Q: What does GFN1-xTB (tight binding) give for ordered NiSi0.75Ge0.25 (No. 6) (-0.75% equibiaxial strain in (010)) (remark: doubtful: it relaxed to a cell whose proportions differ from the given one's by over 8%)?
A: The volume is 13.7 Å^3/atom.

Task: estimate the GFN1-xTB (tight binding) result for PtNi3Si4 (Pm) (-1% biaxial strain in the (001) plane) (remark: doubtful: it relaxed to a cell whose proportions differ from the given one's by over 8%).
Answer: volume 14.4 Å^3/atom

Task: estimate the PET-MAD-S 1.6+D3(BJ) (machine-learned potential) result for MgCdZn2Se4 (Pm).
Answer: volume 24.6 Å^3/atom

Q: What does AM05 give for Ba2SnTiO6 (No. 123)?
A: The volume is 13.4 Å^3/atom.

Q: What does rev-vdW-DF2 give for WSSe (No. 164)?
A: The volume is 19.5 Å^3/atom.

Task: estimate the PBE result for Mn2NBr (R-3m) (remark: not the ground state).
Answer: volume 13.6 Å^3/atom

Task: estimate the PBEsol result for GaAlPSb (No. 25) (-1% equibiaxial strain in (010)).
Answer: volume 23.9 Å^3/atom

Q: What does SevenNet-l3i5 (machine-learned potential) give for B1 ScN?
A: The volume is 11.5 Å^3/atom.
Experiment gives it a volume of 11.46 Å³/atom (diffraction).

Task: estimate the PET-OMat-S (machine-learned potential) result for LiVSe2 (R-3m).
Answer: volume 18.6 Å^3/atom

Q: What does AM05 give for Ge (No. 96)?
A: The volume is 20.7 Å^3/atom.
As measured, Ge (P43212) has a volume of 20.45 Å³/atom (diffraction).

Task: estimate the SevenNet-l3i5 (machine-learned potential) result for fluorite-type CoSi2 (Fm-3m) (-1.5% biaxial strain in the (111) plane).
Answer: volume 12.7 Å^3/atom
In the lab, unstrained CoSi2 (Fm-3m) shows a volume of 12.87 Å³/atom (diffraction).

Task: estimate the r2SCAN result for perovskite RbMnF3 (+1.6% equibiaxial strain in (001)).
Answer: volume 15.4 Å^3/atom

Task: estimate the PBE result for Sr2CuCl4I2 (No. 139) (under 4.5 GPa pressure).
Answer: volume 28.6 Å^3/atom

Task: estimate the MACE-MPA-0 (machine-learned potential) result for In7AlP7As (No. 6) (+1% equibiaxial strain in (001)).
Answer: volume 26.5 Å^3/atom

Q: What does r2SCAN give for defect chalcopyrite ZnGa2S4 (No. 82) (-2% equibiaxial strain in (001))?
A: The volume is 20.5 Å^3/atom.

Q: What does LDA give for quartz (SiO2) (No. 152) (+1% equibiaxial strain in (11-20))?
A: The volume is 11.6 Å^3/atom.
In experiments on unstrained SiO2 (P3221), the volume is 12.58 Å³/atom (298 K, diffraction).

Q: What does r2SCAN give for MnSe (Fm-3m)?
A: The volume is 20.4 Å^3/atom.
In experiments on MnSe (P63mc), the volume is 24.70 Å³/atom (diffraction).

Task: estimate the PBE result for V2O5 (No. 139) (under 8 GPa pressure).
Answer: volume 14.6 Å^3/atom
Experiment gives V2O5 (Pmmn) at ambient pressure a volume of 12.80 Å³/atom (292 K, diffraction).

Task: estimate the LDA result for ordered Sn0.25Ge0.75 (No. 186) (uniaxial strain ε = +1.5% along [0001]).
Answer: volume 25.6 Å^3/atom

Q: What does GFN1-xTB (tight binding) give for Pb3CdSeTe3 (No. 38)?
A: The volume is 28.9 Å^3/atom.

Task: estimate the r2SCAN result for Hf5Si4N (No. 166).
Answer: volume 17.3 Å^3/atom

Task: estimate the SevenNet-l3i5+D3(BJ) (machine-learned potential) result for YGaO3 (R32).
Answer: volume 12.2 Å^3/atom

Task: estimate the vdW-DF result for Nb3W4Mo (Cmm2) (-1% biaxial strain in the (001) plane).
Answer: volume 17.1 Å^3/atom

Task: estimate the PBE result for RbK3Dy2Co (No. 63).
Answer: volume 51.8 Å^3/atom

Q: What does EAM (force field) give for D022 TiAl3 (uniaxial strain ε = -0.8% along [110]) (remark: doubtful: it relaxed to a cell whose proportions differ from the given one's by over 8%)?
A: The volume is 17.0 Å^3/atom.

Q: What does PBEsol give for TiMo (No. 12)?
A: The volume is 15.7 Å^3/atom.

Task: estimate the PET-OMAD-S (machine-learned potential) result for In5P2As2Sb (R3m).
Answer: volume 28.2 Å^3/atom

Task: estimate the PET-OMat-S (machine-learned potential) result for Cd3Hg3Zn2Se8 (Cmm2) (+1.6% biaxial strain in the (001) plane).
Answer: volume 28.8 Å^3/atom

Q: What does PBEsol give for MnCoPd3Pt3 (P-4m2)?
A: The volume is 14.2 Å^3/atom.

Task: estimate the PBE result for brookite TiO2 (No. 61) (uniaxial strain ε = -3% along [001]).
Answer: volume 10.9 Å^3/atom
Measurements on unstrained TiO2 (Pbca) find a volume of 10.72 Å³/atom (diffraction).

Q: What does PBEsol give for HfO2 (Pca21) (-1.2% biaxial strain in the (001) plane)?
A: The volume is 10.7 Å^3/atom.
When unstrained HfO2 (P21/c) is measured, the volume is 11.53 Å³/atom (diffraction).

Task: estimate the PBEsol result for PtPd2Ni (No. 25).
Answer: volume 13.8 Å^3/atom